1. Be4PbAs3 (space group No. 123): r2SCAN V/N 17 Å3/atom
2. Sn5P3F2 (space group R-3m): r2SCAN V/N 22 Å3/atom
3. BaTbMn2O5 (space group No. 123): r2SCAN V/N 13 Å3/atom
4. LiW3O9 (space group No. 164): r2SCAN V/N 13 Å3/atom
5. LaNi2 (space group No. 65): r2SCAN V/N 19 Å3/atom [measured: LaNi2 (Fd-3m): volume = 15.86 Å³/atom (diffraction)]
6. Li4BrCl3 (space group Pm-3m): r2SCAN V/N 18 Å3/atom